Simulation summary

- MgCl2 (magnesium chloride) [P-4m2]: LDA volume 24.2 Å³/atom [measured: MgCl2 (P-3m1): volume = 22.68 Å³/atom (diffraction)]
- GeK2Na2Se4 [Fddd]: SevenNet-l3i5+D3(BJ) (machine-learned potential) volume 30.0 Å³/atom
- gallium aluminum phosphide (GaAl2P3) [Cmc21], 44% unlike-species pairs, Cmc21 ordering: MACE-MPA-0 (machine-learned potential) volume 20.9 Å³/atom
- lanthanum scandium sulfide (LaScS3) [Pnma]: GGA-PBEsol volume 22.0 Å³/atom